Crystal; Space group; Case; Theory; Remark; Result; measured
MnCu3; Cmmm; -; PBEsol; not the ground state; V/N 11.9 A^3/atom; -
Dy3Pd2Ni; P2_1/m; -; PBE; -; ΔHf -0.75 eV per atom; -
CuPt-ordered InGaSb2; -; biaxially strained by +1% in the (11-20) plane; PET-OMat-S (machine-learned potential); -; "elastic strain energy 1.662 meV atom⁻¹; mean in-plane stress σ∥ (positive = tensile) 0.769 GPa"; -
BaSrPb2O6; Cmmm; -; PBE; without LO-TO splitting; ω_max(Γ) 553 cm⁻¹; -
w-BN; -; at p = 4 GPa; MS2; -; calculated direct band gap 9.111 eV; BN (hexagonal (h-BN), P63/mmc): smallest direct gap = 6.45 eV (film, doped, 300 K, photocurrent excitation spectroscopy)
AuAgGa2; Fm-3m; at p = 3 GPa; PET-OMAD-S (machine-learned potential); -; V/N 16.3 A^3/atom; -
β-MgPd3; Pm-3m; -; EAM (force field); -; "G_Hill 29.68 GPa; Young's modulus (Voigt–Reuss–Hill average) 82.73 GPa; second-order elastic constant C11 148.0 GPa; second-order elastic constant C12 120.6 GPa; second-order elastic constant C44 49.42 GPa"; -
In2GaAlSb4; P3m1; -; PET-MAD-S 1.6 (machine-learned potential); without LO-TO splitting; ω_max(Γ) 313 cm⁻¹; -
rock-salt YN; Fm-3m; -; GW (G₀W₀@PBE); -; calculated bandgap energy 0.62 eV; band gap = 1.5 eV
alpha-MnS; -; -; PBE; not the ground state; net spin moment 2.23 μB/atom; -
Li5NCl2; R-3m; +1.5% uniaxial strain along [1-100]; PBEsol; -; "softest optical mode frequency at q = 0 (negative if unstable) 101.8 cm⁻¹; direction-averaged optical dielectric constant 3.723; n_avg (long-wavelength limit, mean over directions) 1.929"; -
Li2La2Cr3O10; Immm; -; PBE+U; -; largest atomic spin magnetic moment 2.090 μ_B; -
PTeSbSe2; -; 2D sheet, keeping the PTeAsSe2 lattice; rev-vdW-DF2; doubtful; electron affinity χ 4.40 eV; -
SnSiO4; Cmmm; uniaxial strain ε = +1.6% along [100]; rigid-ion Morse (force field); -; V/N 10.1 A^3/atom; -
LaBiAl2O6; R32; biaxially strained by +0.75% in the (0001) plane; PBE; -; calculated direct band gap 2.715 eV; -
6H-SiC; -; initial space group P63mc; PBE; -; ΔHf -0.27 eV per atom; formation enthalpy = -65.2 kJ/mol (6H, 298 K)
Mn2PdZn; P4/mmm; biaxially strained by +2.4% in the (001) plane; PET-OMat-S (machine-learned potential); not the ground state; "elastic strain energy 5.399 meV atom⁻¹; mean in-plane stress σ∥ (positive = tensile) 2.490 GPa"; -
IrCo2Ni; Pmmm; [010]–[001] shear strain: +3.6%; MACE-MPA-0 (machine-learned potential); not the ground state; "elastic strain energy 7.638 meV atom⁻¹; shear stress component 5.640 GPa"; -
Ba4AlFeNb2O12; Amm2; ε = +4.5% along [010], all other strain components zero; PBE; -; "average nearest-neighbor distance 2.134 angstrom; shortest Ba–neighbor distance in the first coordination shell 2.755 angstrom"; -
Lu2ScAlO6; P4/mmm; -; PBE0; -; calculated direct band gap 4.943 eV; -
Au8S; F-43m; -; LDA; -; electronic density of states near the Fermi level (within about 0.2 eV) 0.163 states/eV per atom; -
SbSe; P6_3/mmc; -; PBEsol; -; "crystal density 6.816 g/cc; average nearest-neighbor distance 2.963 angstrom; a-axis length 3.717 angstrom; lattice constant c 8.174 angstrom; ⟨d⟩ from the Sb site to its 6 NNs 2.963 angstrom"; -
SbFeO2F2; C2/c; at p = 6 GPa; r²SCAN; doubtful; calculated bandgap energy 1.10 eV; -
hexagonal ZnSe; -; under biaxial strain of +2.4% in the (10-10) plane, other dimensions fixed; PET-OMAD-S (machine-learned potential); -; softest optical mode frequency at q = 0 (negative if unstable) 55.41 cm⁻¹; -
AlVTe4; -; 2D sheet; PBEsol; not the ground state; "a-axis length 3.316 angstrom; lattice constant b 6.967 angstrom; average nearest-neighbor distance 2.710 angstrom; vertical height h between the lowest and highest atoms 3.506 angstrom; shortest V–neighbor distance in the first coordination shell 2.672 angstrom; maximum first-shell V–neighbour separation r_max 2.737 angstrom"; -
α-BiB3O6; C2; biaxially strained by +1.5% in the (100) plane; PBE; -; softest optical mode frequency at q = 0 (negative if unstable) 105.2 cm⁻¹; -
SnSi2CGe2; P3m1; -; rSCAN; -; calculated bandgap energy 0.00 eV; -
In2GaAs3; P6_3mc; biaxially strained by +1% in the (0001) plane; PBE; -; "elastic strain energy 1.834 meV atom⁻¹; mean in-plane stress σ∥ (positive = tensile) 1.092 GPa"; -
In3P2As; P3m1; under biaxial strain of -1.5% in the (0001) plane, other dimensions fixed; r²SCAN; -; calculated direct band gap 0.733 eV; -
Zr2Ti2NbN5; Immm; under biaxial strain of +3% in the (100) plane, other dimensions fixed; PBEsol; -; "electronic density of states near the Fermi level (within about 0.2 eV) 0.411 states/eV per atom; elastic strain energy 36.74 meV atom⁻¹; mean in-plane stress σ∥ (positive = tensile) 17.67 GPa"; -
K6Cl5I; Cmmm; -; HSE06@PBE; -; calculated direct band gap 5.651 eV; -
CaLa2Se4; I-42d; -; PBEsol; -; bulk elastic modulus 64 GPa; -